Calculated properties

HfTi₂ (space group C2/m) was studied in PBE, where its V/N equals 19.1 A^3/atom.

InGaAl₂P₃As (space group Cm) was studied in PBE, where its V/N equals 22.8 A^3/atom.

AlB₃As₄ (space group P4̄3m) was studied in PBE, where its V/N equals 16.3 A^3/atom.

Cu3TaTeSe3 (space group R3m) was studied in PBEsol, where its V/N equals 22.8 A^3/atom.

Within SevenNet-0 (machine-learned potential), AuNiPdSn (space group P3m1) is found to have a V/N of 18.8 A^3/atom.

Within PBEsol, SnSiO₄ (space group Cmmm) is found to have a V/N of 10.0 A^3/atom.

Within PBEsol, Au2CuSn (space group P4mm) is found to have a V/N of 17.4 A^3/atom.

Within PBE+D3(BJ), SnGeSi₂O₈ (space group P1) is found to have a V/N of 14.8 A^3/atom.

Si₇C (space group P4̄3m) was studied in revPBE, where its V/N equals 17.8 A^3/atom.

Ga₃Al₂As₅ (space group Cm) was studied in PBEsol, where its V/N equals 23.0 A^3/atom.

Within PBEsol, AlWMo (space group I4mm) is found to have a V/N of 15.3 A^3/atom.

calcium titanium oxide (space group Imma) was studied in SevenNet-l3i5 (machine-learned potential), where its V/N equals 11.5 A^3/atom. When CaTiO3 (Pnma) is measured, the volume is 11.18 Å³/atom (diffraction).